Computed values

DFT-PBE run on monoclinic CuNaO₂ (C2/m, No. 12) finished: lattice parameter a = 6.649 Å, b-axis length = 2.780 Å, lattice parameter c = 6.129 Å [lab value: a = 6.351, b = 2.747, c = 6.103 Å (powder, time-of-flight neutron diffraction, on the paper's own axes)]
DFT-PBEsol run on orthorhombic GeSiO₄ (C222₁, No. 20) finished: lattice parameter a = 7.060 Å, b-axis length = 7.065 Å, lattice parameter c = 7.000 Å